DFT results

[N12] Cu3Pd (space group I4/mmm, No. 139) (remark: without LO-TO splitting): top optical phonon = 232 cm⁻¹
[DFT (r2SCAN)] LaNiCuGa (space group R3m), +3% uniaxial strain along [1-100] (remark: without LO-TO splitting): top optical phonon = 229 cm⁻¹
[DFT-PBEsol] PbSe5Sn4 (space group R-3m, No. 166) (remark: without LO-TO splitting): top optical phonon = 158 cm⁻¹
[DFT (r2SCAN)] La4Na2OS11Ta2 (space group P1, No. 1), under 1.5 GPa (remark: without LO-TO splitting): top optical phonon = 661 cm⁻¹
[GFN1-xTB (tight binding)] MgPb3Se4 (space group P4/mmm, No. 123) (remark: without LO-TO splitting): top optical phonon = 186 cm⁻¹
[DFT-PBEsol] Ga (space group Cmcm), at 12 GPa (remark: without LO-TO splitting): top optical phonon = 243 cm⁻¹ [measured: Ga (Cmce) at ambient pressure: highest zone-centre phonon = 246 cm⁻¹ (Raman scattering)]
[rVV10] SO3 (sulfur trioxide) (space group P2_1/c, No. 14), (001) plane strained biaxially by +1.5% (remark: without LO-TO splitting): top optical phonon = 1427 cm⁻¹
[DFT-PBEsol] Ga2NP (space group P4/mmm, No. 123), (001) plane strained biaxially by +1.2% (remark: without LO-TO splitting): top optical phonon = 406 cm⁻¹
[hybrid DFT (HSE06)] Hg2In2Sr (space group I4/mmm, No. 139), using the SrHg2Al2 cell parameters (remark: without LO-TO splitting): top optical phonon = 173 cm⁻¹
[DFT-PBEsol] Pt5Sr (space group P6/mmm, No. 191), (10-10) plane strained biaxially by -1.2% (remark: without LO-TO splitting): top optical phonon = 220 cm⁻¹
[MACE-MPA-0 (machine-learned potential)] Mg3Al (space group Fm-3m) (remark: without LO-TO splitting): top optical phonon = 234 cm⁻¹
[HISS] L12 zirconium trialuminide (space group Pm-3m, No. 221) (remark: without LO-TO splitting): top optical phonon = 338 cm⁻¹